formula  symmetry  system  functional  volume [Å³/atom]  experiment
monoclinic ZrHf3S8  C2/m  -  PET-OMAD-S+D3(BJ) (machine-learned potential)  20.7  -
ottemannite (Sn2S3)  Pnma  +1% uniaxial strain along [010]  PBEsol0  23.3  unstrained Sn2S3 (Pnma): volume = 23.34 Å³/atom (diffraction)
orthorhombic VNbW2Te8  Imm2  -  rVV10  27.1  -
tetragonal Zn2Cu2La  I4/mmm  +2% biaxial strain in the (110) plane  r2SCAN+D3(BJ)  17.8  -
orthorhombic PtRu2Sc3  Cmmm  -  r2SCAN+rVV10  16.5  -
tetragonal Zn4Au2Pt3Rh3  I4/mmm  -1.6% uniaxial strain along [001]  DFT-PBEsol  14.2  -
ZnWS4  P2/c  -  r2SCAN+rVV10+SOC  20.6  -
Hf2ZrC3  I4/mmm  -  DFT-HSE06  12.6  -